Computed values

According to rVV10, perfluoronaphthalene (C10F8) (at 0.5 GPa) has a volume of 11.6 Å³ per atom. In experiments on C10F8 (P21/c) at ambient pressure, the volume is 11.76 Å³/atom (100 K, diffraction).

According to r2SCAN, Sr2CuPd3P4 [P-4m2] (+1.5% biaxial strain in the (001) plane) has a volume of 18.2 Å³ per atom.

At the r2SCAN level, B1 Se4 Y5 [I4/m] shows a density of 5.502 g/cm³, a mean distance to the nearest neighbour of 2.717 Å, a lattice constant a of 9.045 Å, a lattice constant c of 5.689 Å and a mean distance from the B site to its 4 nearest neighbours of 2.575 Å.

According to HSE06, Ga4SnSb2Se [I-42m] has a calculated smallest direct gap of 0.569 eV and a hole mass (harmonic mean over directions) of 0.092 m_e.

At the r2SCAN level, ordered Sr0.5Ca0.5P2 [C2] (at 2 GPa) shows a lattice constant a of 6.637 Å, a lattice constant b of 5.454 Å, a lattice constant c of 7.424 Å, a density of 3.240 g/cm³, a mean distance to the nearest neighbour of 2.438 Å and a shortest distance from Ca to its first shell of neighbours of 2.839 Å.

At the LDA level, Au4 Cr1 [I4/m] (spins up-up-down) shows a density of states within about 0.4 eV of the Fermi level of 0.536 states/eV per atom, a spin polarisation near the Fermi level of 12.08 %, a largest spin moment on one atom of 3.303 μB and an energy relative to the parallel start of -12.85 meV per Cr atom. When Au4 Cr1 (Au4X structure, I4/m) is measured, the ordered moment is 3.2 μB (for Cr, literature magnetic measurement).

At the PET-OMat-S (machine-learned potential) level, Cd3 Pb1 S3 Se1 [P4/mmm] shows a volume of 23.2 Å³ per atom.

According to SevenNet-l3i5+D3(BJ) (machine-learned potential), alpha-krypton difluoride (at 2 GPa) has a lowest optical phonon at the zone centre (negative if imaginary) of 129.6 cm⁻¹.

According to PET-OMat-S (machine-learned potential), C1 Co2 La2 Si2 [C2/m] has a shear modulus (Hill average) of 48.83 GPa, a Young's modulus (Hill average) of 125.0 GPa, a Poisson's ratio (Hill average) of 0.279, a longitudinal speed of sound in a polycrystal of 5.072 km/s, a transverse speed of sound in a polycrystal of 2.806 km/s and an elastic Debye temperature of 356.9 K.

At the SevenNet-l3i5 (machine-learned potential) level, Al1 Pt1 [R-3m] shows an elastic constant C44 of 57.12 GPa, a Poisson's ratio (Hill average) of 0.434, a longitudinal speed of sound in a polycrystal of 4.049 km/s, a transverse speed of sound in a polycrystal of 1.384 km/s and an elastic Debye temperature of 188.9 K.

According to ωB97X, Ba1 F6 V1 [R-3m] has a largest spin moment on one atom of 0.940 μB.

At the PBEsol level, NiPtAl2 [P4/mmm] shows a volume of 13.1 Å³ per atom.